{"formula": "tungstenite (WS2)", "sg": "P63/mmc", "case": "two-dimensional (2D) nanosheet, 2 ML", "xc": "HSE06@PBE", "IP [eV]": 5.52, "experiment": "WS2 (R3m): ionisation energy 5.74 eV (film, 1 layer)"}
{"formula": "(110)-oriented HoAsO4 surface", "sg": "I41/amd", "case": "10.0-Å-thick slab", "xc": "GGA-PBEsol", "average nearest-neighbour interatomic distance [Å]": 1.794, "distance between the top and bottom atomic planes of the slab [Å]": 9.409, "shortest interatomic distance [Å]": 1.691}
{"formula": "K2CuCoH6", "case": "(11-20)-oriented slab, ca. 11 Å thick, in the ordered crystal's own setting, outermost H sites occupied by Br", "xc": "HSE", "calculated band gap [eV]": 1.80}
{"formula": "(100)-oriented FeCoPt2 surface", "sg": "I4/mmm", "case": "9.4-Å-thick slab", "xc": "r²SCAN", "total magnetic moment per atom [μ_B/atom]": 1.53}
{"formula": "(010)-oriented Cd2Hg3S3Se2 surface", "sg": "Imm2", "case": "6.3-Å-thick slab", "xc": "SOGGA", "IP [eV]": 5.34}
{"formula": "A15 Nb3Sn", "sg": "Pm-3n", "case": "Li substituting for Nb, 1 in 24", "xc": "HSE", "N(E) within ~0.4 eV of E_F [states/eV per atom]": 0.734}
{"formula": "CaAg2Ga", "sg": "R-3m", "xc": "HISS", "calculated band gap [eV]": 0.00}
{"formula": "InGa3AlN5", "sg": "R3m", "xc": "GGA-PBEsol", "calculated width of the largest electronic gap close to E_F [eV]": 0.881, "calculated HOMO-LUMO gap [eV]": 0.881}